DFT results

Crystal; Symmetry; Method; Volume [Å³ per atom]; experiment
In₂SSe₂; C2/m; DFT (LDA); 26.3; -
CsCl-type ScZn; -; MACE-MPA-0 (machine-learned potential); 18.7; volume = 18.80 Å³/atom (diffraction)
KVF₂Cl₂; P4/mmm; DFT-PBEsol; 19.7; -
Ba₃Au₄Cu₂; C2/m; MACE-MPA-0 (machine-learned potential); 28.3; -
Co₃Ni₅; Cmmm; DFT-r2SCAN; 10.6; -
AlBNP; P3m1; DFT-PBEsol; 11.4; -
Nb₃W₂Mo₂; R3̄m; DFT-PBEsol; 16.2; -
Ru₃Pd₄; C2/m; DFT-HSE06; 14.1; -
AgCu₅Zn₄; P4/mmm; r2SCAN+rVV10; 12.6; -
wurtzite CdTe; P6₃mc; PET-OMat-S (machine-learned potential); 36.4; CdTe (F-43m): volume = 34.01 Å³/atom (diffraction)
Si2CGe; Fmm2; DFT-PBEsol; 16.4; -
ZrCuIn; F4̄3m; MACE-MPA-0 (machine-learned potential); 20.5; -